monoclinic BeZnCd4Te6 [Cm, No. 8] was studied in r2SCAN meta-GGA, where its density equals 5.647 g/cm³, its mean distance to the nearest neighbour equals 2.632 Å, its lattice constant a equals 7.739 Å, its lattice constant b equals 13.39 Å, its lattice constant c equals 7.316 Å and its β of the conventional cell equals 90.03 °. Within r2SCAN meta-GGA, rhombohedral KSbTe2 [R-3m, No. 166] is found to have a density of 4.816 g/cm³, a mean distance to the nearest neighbour of 3.212 Å, a lattice constant a of 4.478 Å, a lattice constant c of 24.78 Å and a mean distance from the K site to its 6 nearest neighbours of 3.537 Å. tetragonal V4TiC4 [I4/m, No. 87] was studied in r2SCAN meta-GGA, where its density equals 5.465 g/cm³, its mean distance to the nearest neighbour equals 1.953 Å, its lattice constant a equals 6.655 Å, its lattice constant c equals 4.112 Å and its mean distance from the Ti site to its 4 nearest neighbours equals 2.120 Å. Within r2SCAN meta-GGA, trigonal Cd6S5Se [P-3m1, No. 164] is found to have a density of 6.105 g/cm³, a mean distance to the nearest neighbour of 2.740 Å, a lattice constant a of 3.884 Å, a lattice constant c of 19.03 Å and a mean distance from the Cd site to its 6 nearest neighbours of 2.746 Å. Ti3As4 [I-43d] was studied in r2SCAN meta-GGA, where its density equals 6.234 g/cm³, its mean distance to the nearest neighbour equals 2.645 Å, its lattice constant a equals 7.788 Å and its mean distance from the Ti site to its 8 nearest neighbours equals 2.696 Å. Within r2SCAN meta-GGA, tetragonal Mg2WAu3 [P4/mmm, No. 123] is found to have a density of 13.52 g/cm³, a mean distance to the nearest neighbour of 2.845 Å, a lattice constant a of 2.947 Å, a lattice constant c of 11.65 Å and a mean distance from the Au site to its 12 nearest neighbours of 2.881 Å. monoclinic Rb3ICl2F6 [C2/m, No. 12] was studied in DFT (PBEsol), where its density equals 2.934 g/cm³, its mean distance to the nearest neighbour equals 2.162 Å, its lattice constant a equals 7.963 Å, its lattice constant b equals 13.77 Å, its lattice constant c equals 6.386 Å and its β of the conventional cell equals 113.3 °. Within HSE06 hybrid DFT, monoclinic CsKCd2OSe2 [Cm, No. 8] is found to have a density of 4.769 g/cm³, a mean distance to the nearest neighbour of 2.536 Å, a lattice constant a of 13.28 Å, a lattice constant b of 4.326 Å, a lattice constant c of 8.072 Å and a β of the conventional cell of 121.0 °. Ta4CuAl3 [P3m1] was studied in r2SCAN meta-GGA, where its density equals 10.83 g/cm³, its mean distance to the nearest neighbour equals 2.768 Å, its lattice constant a equals 2.883 Å, its lattice constant c equals 18.49 Å and its mean distance from the Ta site to its 12 nearest neighbours equals 2.913 Å. Within r2SCAN meta-GGA, tetragonal Ag2Si [P4/nmm, No. 129] is found to have a density of 7.780 g/cm³, a mean distance to the nearest neighbour of 2.575 Å, a lattice constant a of 3.999 Å, a lattice constant c of 6.507 Å and a mean distance from the Ag site to its first shell of neighbours of 2.805 Å. Within r2SCAN meta-GGA, polar orthorhombic ZrO2 is found to have a density of 5.986 g/cm³, a mean distance to the nearest neighbour of 2.068 Å, a lattice constant a of 5.287 Å, a lattice constant b of 5.073 Å, a lattice constant c of 5.098 Å and a shortest distance from Zr to another atom of 2.038 Å. As measured, it has a = 5.26, b = 5.068, c = 5.077 Å (diffraction, on the paper's own axes). As measured, ZrO2 (phase not stated) has a density of 5.76 g/cm³. Nb4GePN2 [P-6m2] was studied in r2SCAN meta-GGA, where its density equals 7.571 g/cm³, its mean distance to the nearest neighbour equals 2.302 Å, its lattice constant a equals 3.290 Å, its lattice constant c equals 11.78 Å and its mean distance from the Nb site to its 3 nearest neighbours equals 2.197 Å. rhombohedral BaCa2SeO6 [R-3, No. 148] was studied in HSE06 hybrid DFT, where its density equals 4.607 g/cm³, its mean distance to the nearest neighbour equals 1.993 Å, its lattice constant a equals 5.962 Å, its lattice constant c equals 13.79 Å, its mean distance from Ba to its 6 nearest neighbours equals 2.623 Å and its mean distance from Ca to its 6 nearest neighbours equals 2.392 Å. Hf6Mn3Ni2Ir [Immm] was studied in r2SCAN meta-GGA, where its density equals 13.44 g/cm³, its mean distance to the nearest neighbour equals 2.731 Å, its lattice constant a equals 4.486 Å, its lattice constant b equals 6.330 Å, its lattice constant c equals 13.45 Å and its mean distance from Ir to its 8 nearest neighbours equals 2.762 Å. rhombohedral ZnAlPS [R3m, No. 160] was studied in r2SCAN meta-GGA, where its density equals 3.220 g/cm³, its mean distance to the nearest neighbour equals 2.320 Å, its lattice constant a equals 3.846 Å, its lattice constant c equals 18.77 Å and its mean distance from the Al site to its 4 nearest neighbours equals 2.336 Å. Within r2SCAN meta-GGA, tetragonal Ir5Co3 [P4/mmm, No. 123] is found to have a density of 18.09 g/cm³, a mean distance to the nearest neighbour of 2.603 Å, a lattice constant a of 2.681 Å, a lattice constant c of 14.54 Å and a mean distance from the Co site to its 12 nearest neighbours of 2.629 Å.